{"compound": "monoclinic Al₂PAs", "space_group": "No. 8", "method": "r²SCAN", "mh* (harmonic average over directions) [m_e]": 0.318}
{"compound": "trigonal CaLi₂SiO₄", "space_group": "No. 152", "method": "GGA-PBEsol", "mh* (harmonic average over directions) [m_e]": 3.876}
{"compound": "Sn2S3Se", "space_group": "P3m1", "method": "PBEsol+D3(BJ)", "mh* (harmonic average over directions) [m_e]": 0.591}
{"compound": "beta-quartz GeO₂", "space_group": "No. 180", "method": "optB88-vdW", "remark": "doubtful", "mh* (harmonic average over directions) [m_e]": 3.808}
{"compound": "orthorhombic HfSrO₃", "space_group": "No. 74", "system": "+3% biaxial strain in the (001) plane", "method": "WC", "remark": "doubtful", "mh* (harmonic average over directions) [m_e]": 2.086}
{"compound": "anatase HfO₂", "system": "+1% biaxial strain in the (001) plane", "method": "r²SCAN", "remark": "doubtful", "mh* (harmonic average over directions) [m_e]": 1.718}
{"compound": "tetragonal TiZr₃O₈", "space_group": "No. 121", "method": "GGA-PBE", "mh* (harmonic average over directions) [m_e]": 1.665}
{"compound": "trigonal W₄SSe₇", "space_group": "No. 156", "system": "+2.4% biaxial strain in the (0001) plane", "method": "GLLB-SC", "mh* (harmonic average over directions) [m_e]": 0.961}
{"compound": "tetragonal PbZrBa₂O₆", "space_group": "No. 123", "system": "-1.5% biaxial strain in the (001) plane", "method": "GGA-PBEsol", "remark": "doubtful: the gap is so narrow that the bands may be inverted", "mh* (harmonic average over directions) [m_e]": 1.387}
{"compound": "monoclinic TaLi₅O₅", "space_group": "No. 12", "system": "-1.6% uniaxial strain along [100]", "method": "GGA-PBE", "remark": "doubtful", "mh* (harmonic average over directions) [m_e]": 1.836}
{"compound": "monoclinic SnSi₂O₆", "space_group": "No. 5", "system": "-0.75% biaxial strain in the (001) plane", "method": "GGA-PBE", "mh* (harmonic average over directions) [m_e]": 3.106}
{"compound": "monoclinic TiSiO₄", "space_group": "No. 13", "method": "GGA-PBEsol", "remark": "doubtful", "mh* (harmonic average over directions) [m_e]": 1.679}
{"compound": "rhombohedral Al₆GaN₇", "space_group": "No. 160", "system": "-1% biaxial strain in the (0001) plane", "method": "GGA-PBEsol", "mh* (harmonic average over directions) [m_e]": 0.715, "E_strain [meV atom⁻¹]": 3.384, "half-trace of the in-plane stress tensor (compression negative) [GPa]": -5.042}
{"compound": "Sb₂S₃", "system": "2D sheet, -1.5% biaxial strain in its plane", "method": "GGA-PBEsol", "mh* (harmonic average over directions) [m_e]": 1.737, "E_strain [meV atom⁻¹]": 2.047, "avg. in-plane σ2D (tension > 0) [N/m]": -0.530}
{"compound": "orthorhombic Ti₃ZrO₈", "space_group": "No. 21", "system": "-3% uniaxial strain along [001]", "method": "DFT-LDA", "remark": "doubtful", "mh* (harmonic average over directions) [m_e]": 2.740}
{"compound": "orthorhombic Li₂NaRbO₂", "space_group": "No. 31", "method": "PBE+D4", "mh* (harmonic average over directions) [m_e]": 1.878}
{"compound": "Mg4CdO5", "space_group": "Immm", "method": "PBE+D3", "mh* (harmonic average over directions) [m_e]": 1.803}
{"compound": "Pb2ZrTiO6", "space_group": "R3m", "system": "+0.5% biaxial strain in the (0001) plane", "method": "r²SCAN", "mh* (harmonic average over directions) [m_e]": 0.673, "E_strain [meV atom⁻¹]": 0.630, "half-trace of the in-plane stress tensor (compression negative) [GPa]": 1.488}
{"compound": "orthorhombic GeS", "space_group": "No. 62", "system": "-2% uniaxial strain along [001]", "method": "rev-vdW-DF2", "remark": "doubtful: the k-points may have missed a band edge, or a crossing of bands", "mh* (harmonic average over directions) [m_e]": 0.441, "observed": "unstrained GeS (orthorhombic layered, Pnma): hole mass 2.44 m_e (along c, 77 K, ARPES)"}
{"compound": "monoclinic NbTa₃N₄O₄", "space_group": "No. 8", "system": "-1% biaxial strain in the (100) plane", "method": "GGA-PBE", "mh* (harmonic average over directions) [m_e]": 1.176, "E_strain [meV atom⁻¹]": 2.930, "half-trace of the in-plane stress tensor (compression negative) [GPa]": -3.260}
{"compound": "perovskite KZnF3", "space_group": "Pm-3m", "system": "-2.25% uniaxial strain along [001], other dimensions held", "method": "GGA-PBEsol", "remark": "doubtful", "mh* (harmonic average over directions) [m_e]": 1.079, "σ_uniaxial (tensile > 0) [GPa]": -3.540}
{"compound": "orthorhombic GeTi₂O₆", "space_group": "No. 21", "method": "DFT-LDA", "remark": "doubtful", "mh* (harmonic average over directions) [m_e]": 2.241}
{"compound": "rhombohedral Ta₂LiKO₆", "space_group": "No. 146", "system": "+2.4% biaxial strain in the (0001) plane", "method": "GGA-PBE", "mh* (harmonic average over directions) [m_e]": 1.649, "half-trace of the in-plane stress tensor (compression negative) [GPa]": 6.984}
{"compound": "GaAlP2", "space_group": "P-4m2", "method": "GGA-PBEsol", "mh* (harmonic average over directions) [m_e]": 0.270, "VRH shear modulus G [GPa]": 49.18, "E_Hill [GPa]": 123.9, "elastic stiffness c11 [GPa]": 161.0, "elastic stiffness c12 [GPa]": 33.72}
{"compound": "Sn2HfGeSi2N8", "space_group": "Pm", "system": "+1.6% biaxial strain in the (001) plane", "method": "DFT-LDA", "remark": "doubtful", "mh* (harmonic average over directions) [m_e]": 1.420}
{"compound": "tetragonal TiZrSn₂O₆", "space_group": "No. 99", "method": "GGA-PBE", "mh* (harmonic average over directions) [m_e]": 0.508}
{"compound": "hexagonal PF₅", "space_group": "No. 194", "system": "+2.25% shear strain between [1-100] and [0001]", "method": "r2SCAN+D3(BJ)", "remark": "doubtful", "mh* (harmonic average over directions) [m_e]": 8.034}
{"compound": "monoclinic Hf₂Al₂O₇", "space_group": "No. 12", "method": "GGA-PBEsol", "mh* (harmonic average over directions) [m_e]": 1.611}
{"compound": "bulk Janus 3R-MoSSe", "system": "-2% uniaxial strain along [11-20]", "method": "rev-vdW-DF2", "mh* (harmonic average over directions) [m_e]": 0.896, "E_strain [meV atom⁻¹]": 4.631, "σ_uniaxial (tensile > 0) [GPa]": -3.907}
{"compound": "monoclinic TiSi₂O₆", "space_group": "No. 5", "system": "+1.6% uniaxial strain along [010]", "method": "GGA-PBEsol", "mh* (harmonic average over directions) [m_e]": 2.696}
{"compound": "monoclinic Cd₅PbS₂Se₄", "space_group": "No. 8", "method": "GLLB-SC", "remark": "doubtful", "mh* (harmonic average over directions) [m_e]": 1.033}
{"compound": "3C-SiC", "space_group": "No. 216", "method": "r²SCAN", "mh* (harmonic average over directions) [m_e]": 0.458, "observed": "hole mass 0.45 m_e (3C)"}